DFT results

rhombohedral ordered In1.5Al0.5O3 (R3) by HSE06@PBE => theoretical smallest direct gap 3.491 eV
monoclinic Pb3Sn2TiO9 (Pm) by r2SCAN meta-GGA => theoretical energy band gap 2.38 eV
fluorite-type silicon(IV) oxide by DFT (PBEsol) (remark: doubtful: it includes the strain energy of another functional's geometry) => formation energy per atom -1.77 eV per atom [measured: SiO2 (P3121): formation enthalpy -910.9 kJ/mol (298 K, Kubaschewski thermochemical tables)]
spinel cadmium dichromium tetraoxide, spins ferromagnetic by PBE+U => largest local spin magnetic moment μ_spin 2.552 μ_B
trigonal TaZr2CGe2 (P3m1) by DFT (PBE) => density of states within about 0.2 eV of the Fermi energy 0.725 states/eV per atom
hexagonal BaHfSi3O9 (P-6c2), +1.6% biaxial strain in the (0001) plane by r2SCAN meta-GGA (remark: doubtful) => harmonic mean of the directional hole effective masses 2.795 m_e, E(ε) − E(0) 3.639 meV per atom
CuGe2 (I4/mcm), started as I4/mcm by PET-OMat-S (machine-learned potential) => cell volume per atom 16.3 Å3/atom
YScSi2O7 (C2) by DFT (PBEsol) => a 6.690 Å, unit cell dimension b 8.672 Å, lattice constant c 4.696 Å, theoretical density 3.759 g/cm3, average nearest-neighbor distance 1.731 Å, conventional unit cell angle β 101.6 degrees
In2Ga2N3As (P3m1) by PBE+D3(BJ) (remark: doubtful: the k-mesh, or the interpolation on it, may be too coarse) => density of states within about 0.2 eV of the Fermi energy 0.206 states/eV per atom
monoclinic ordered Sc0.5In0.5N (C2/m), +1% biaxial strain in the (001) plane by DFT-LDA => harmonic mean of the directional hole effective masses 0.561 m_e, E(ε) − E(0) 2.753 meV per atom, ⟨σ_∥⟩ (tension positive) 3.693 GPa
monoclinic FeCoGeSi (P2_1) by rSCAN => largest local spin magnetic moment μ_spin 0.966 μ_B
orthorhombic AgCu4NiSn2 (Amm2), +1% biaxial strain in the (100) plane by DFT (PBE) => theoretical energy band gap 0.00 eV
Th2MnN3 (C2/m) by DFT (PBEsol) => cell volume per atom 13.9 Å3/atom
trigonal Mg2AsCl (P3m1), -1.2% biaxial strain in the (0001) plane by DFT (PBEsol) (remark: without LO-TO splitting) => highest Γ-point phonon frequency 336 cm^-1
HfMoS4, two-dimensional structure, on the lattice of TiMoS4 by DFT (PBEsol) => average nearest-neighbor distance 2.419 Å, thickness between the outermost atoms 3.275 Å, ⟨d_NN⟩ (Hf site, 6-fold coordination) 2.494 Å
orthorhombic BaPbZr2O6 (Amm2), -3% biaxial strain in the (100) plane by DFT (PBEsol) => cell volume per atom 13.9 Å3/atom
tetragonal HfVN2 (P4/mmm), -2.4% uniaxial strain along [100] by DFT-LDA (remark: not the ground state) => density of states within about 0.2 eV of the Fermi energy 0.781 states/eV per atom, mean magnitude of the group velocity on the Fermi surface 4.198 10⁵ m/s, degree of spin polarisation around E_F 5.31 %, largest local spin magnetic moment μ_spin 0.118 μ_B
rhombohedral ordered AlP0.75As0.25 (R3m), -2% uniaxial strain along [1-100] by DFT (PBE) => harmonic mean of the directional hole effective masses 0.335 m_e, E(ε) − E(0) 3.283 meV per atom, uniaxial stress (+ tensile, − compressive) -2.391 GPa
tetragonal HgInGaTe4 (I-4) by DFT (PBE) => m_e* 0.08 m_e
tetragonal BaMnAu2 (P4/mmm), +1% biaxial strain in the (110) plane, other dimensions held by DFT (PBE) => net spin moment 1.06 μB per atom
Hf3SnSe8 (C2/m) by vdW-DF-cx => density of states within about 0.4 eV of the Fermi energy 0.307 states/eV per atom
rhombohedral Tl4C3 (R-3m) by MS2 => density of states within about 0.2 eV of the Fermi energy 0.170 states/eV per atom
trigonal WHf2SiO8 (P3m1), at 4 GPa by DFT (PBEsol) => a 5.784 Å, lattice constant c 10.13 Å, theoretical density 3.941 g/cm3, average nearest-neighbor distance 1.758 Å, shortest center-to-vertex distance in the W coordination polyhedron 1.836 Å, maximum first-shell W–neighbour separation r_max 1.854 Å
Ni2Ge (P63/mmc) by TPSS => density of states within about 0.2 eV of the Fermi energy 0.591 states/eV per atom
w-boron nitride (P6_3mc), +2% biaxial strain in the (11-20) plane by HSE06@PBE => theoretical energy band gap 6.51 eV [measured: unstrained BN (h-BN, P63/mmc): band gap 5.9 eV (approximate)]
GeSnO2 (P4/nmm) by rev-vdW-DF2 => theoretical smallest direct gap 1.969 eV
hexagonal LiFeN (P6_3mc), +1.5% uniaxial strain along [0001] by DFT (PBEsol) => average transverse strain -0.113 %
tetragonal Ba2TiPbO6 (P4/mmm) by SevenNet-0 (machine-learned potential) (remark: without LO-TO splitting) => highest Γ-point phonon frequency 618 cm^-1
B2 iron monoaluminide, at 2.5 GPa by DFT (PBEsol) => a 2.833 Å, theoretical density 6.046 g/cm3, average nearest-neighbor distance 2.454 Å, shortest center-to-vertex distance in the Fe coordination polyhedron 2.454 Å, maximum first-shell Fe–neighbour separation r_max 2.454 Å, relative volume change -1.266 % [measured: FeAl (CsCl type (B2), Pm-3m) at ambient pressure: a = 2.905 Å; FeAl (Pm-3m) at ambient pressure: density 5.6 g/cm³]
monoclinic ordered Hf0.5Ti0.5O2 (Cm) by r2SCAN meta-GGA (remark: doubtful) => harmonic mean of the directional hole effective masses 7.596 m_e
LaInPb (I41md) by revPBE => formation energy per atom -0.32 eV per atom
orthorhombic Pb3In5 (C222) by DFT (PBEsol) => cell volume per atom 27.5 Å3/atom